Formula & Symmetry & System & Theory & Result & expt. \\
\hline
ScRu$_3$Al$_2$ & Cmmm & - & PBEsol & calculated band gap 0.00 eV & - \\
In$_5$As$_3$S$_3$ & Cm & - & r²SCAN & net moment 0.00 μB/atom & - \\
Cs2NaBiCl6 & Fm-3m & - & HSE06 & calculated band gap 4.68 eV & optical gap 3.42 eV (UV-vis absorption) \\
X2-Sc$_2$SiO$_5$ & - & - & r2SCAN0 & energy of formation -3.65 eV/atom & - \\
Y4MgCu & F-43m & (110) surface & r²SCAN & surface energy 1.09 J/m2 & - \\
Ti$_4$MoN$_4$ (310) & I4/m & - & r²SCAN & work function 3.03 eV & - \\
HfNi$_2$Si$_2$ & I4/mmm & - & r²SCAN & energy of formation -0.77 eV/atom & - \\
Ba$_2$Zr$_7$O$_{16}$ & R-3 & - & r²SCAN & lattice thermal conductivity in its best direction at 300 K by the Boltzmann equation in r2SCAN 5.93 W/(m K) & - \\